{"formula": "monoclinic Sr2TaN3 (strontium tantalum nitride)", "sg": "C2/c", "case": "at 600 K", "xc": "r2SCAN", "lattice thermal conductivity [W/(m K)]": 1.3, "isotopically pure lattice thermal conductivity [W/(m K)]": 1.3, "lattice thermal conductivity in 100 nm grains [W/(m K)]": 1.2, "lattice thermal diffusivity [mm²/s]": 0.62, "isochoric heat capacity [MJ/(m³ K)]": 2.18, "heat capacity weighted anharmonic linewidth percent of frequency": 5.9}
{"formula": "Sc2Se3", "sg": "C2/c", "case": "at 600 K", "xc": "r2SCAN", "lattice thermal conductivity [W/(m K)]": 2.0, "isotopically pure lattice thermal conductivity [W/(m K)]": 2.0, "lattice thermal conductivity in 100 nm grains [W/(m K)]": 1.5, "lattice thermal diffusivity [mm²/s]": 1.2, "isochoric heat capacity [MJ/(m³ K)]": 1.69, "heat capacity weighted anharmonic linewidth percent of frequency": 3.8}
{"formula": "monoclinic Pt2IrO6 (platinum iridium oxide)", "sg": "C2/m", "case": "at 300 K", "xc": "r²SCAN+rVV10", "lattice thermal conductivity (a) [W/(m K)]": 99, "lattice thermal conductivity (b) [W/(m K)]": 140, "lattice thermal conductivity (c) [W/(m K)]": 78}
{"formula": "monoclinic Mg3SSe2", "sg": "Cc", "case": "at 300 K", "xc": "r²SCAN+rVV10", "lattice thermal conductivity [W/(m K)]": 12, "isotopically pure lattice thermal conductivity [W/(m K)]": 13, "lattice thermal conductivity in 100 nm grains [W/(m K)]": 5.9, "lattice thermal diffusivity [mm²/s]": 8.1, "isochoric heat capacity [MJ/(m³ K)]": 1.51, "heat capacity weighted anharmonic linewidth percent of frequency": 0.78}
{"formula": "rhombohedral Al2C3N6", "sg": "R-3c", "case": "at 600 K", "xc": "r2SCAN", "lattice thermal conductivity [W/(m K)]": 6.7, "isotopically pure lattice thermal conductivity [W/(m K)]": 6.7, "lattice thermal conductivity in 100 nm grains [W/(m K)]": 5.8, "lattice thermal diffusivity [mm²/s]": 2.1, "isochoric heat capacity [MJ/(m³ K)]": 3.11, "heat capacity weighted anharmonic linewidth percent of frequency": 2.9}
{"formula": "danburite (B2CaO8Si2)", "case": "at 300 K", "xc": "r2SCAN", "lattice thermal conductivity (a) [W/(m K)]": 7.7, "lattice thermal conductivity (b) [W/(m K)]": 6.8, "lattice thermal conductivity (c) [W/(m K)]": 6.3}
{"formula": "monoclinic FeGe2LiO6", "sg": "C2/c", "case": "at 300 K", "xc": "r²SCAN+U", "lattice thermal conductivity (a) [W/(m K)]": 4.7, "lattice thermal conductivity (b) [W/(m K)]": 4.8, "lattice thermal conductivity (c) [W/(m K)]": 7.7}
{"formula": "monoclinic Rb2Nb3Cl9 (rubidium niobium chloride)", "sg": "C2/m", "case": "at 300 K", "xc": "r²SCAN+rVV10", "lattice thermal conductivity [W/(m K)]": 0.45, "isotopically pure lattice thermal conductivity [W/(m K)]": 0.45, "lattice thermal conductivity in 100 nm grains [W/(m K)]": 0.40, "lattice thermal diffusivity [mm²/s]": 0.30, "isochoric heat capacity [MJ/(m³ K)]": 1.47, "heat capacity weighted anharmonic linewidth percent of frequency": 3.3}
{"formula": "diaspore (AlHO2)", "case": "at 300 K", "xc": "r2SCAN", "lattice thermal conductivity (a) [W/(m K)]": 21, "lattice thermal conductivity (b) [W/(m K)]": 44, "lattice thermal conductivity (c) [W/(m K)]": 22, "measured": "AlHO2 (Pmn21): thermal conductivity 10.9 W/(m K) (polycrystal, 295 K, time-domain thermoreflectance)"}
{"formula": "LuCuO2", "sg": "P63/mmc", "case": "at 600 K", "xc": "r2SCAN", "lattice thermal conductivity (a) [W/(m K)]": 8.5, "lattice thermal conductivity (b) [W/(m K)]": 8.5, "lattice thermal conductivity (c) [W/(m K)]": 9.5}
{"formula": "monoclinic LaSc3S6 (lanthanum scandium sulfide)", "sg": "P21/m", "case": "at 600 K", "xc": "r2SCAN", "lattice thermal conductivity [W/(m K)]": 1.7, "isotopically pure lattice thermal conductivity [W/(m K)]": 1.7, "lattice thermal conductivity in 100 nm grains [W/(m K)]": 1.4, "lattice thermal diffusivity [mm²/s]": 0.87, "isochoric heat capacity [MJ/(m³ K)]": 1.91, "heat capacity weighted anharmonic linewidth percent of frequency": 3.6}
{"formula": "O3-CrNaO2", "sg": "R-3m", "case": "at 600 K", "xc": "r²SCAN+U", "lattice thermal conductivity (a) [W/(m K)]": 14, "lattice thermal conductivity (b) [W/(m K)]": 14, "lattice thermal conductivity (c) [W/(m K)]": 5.0}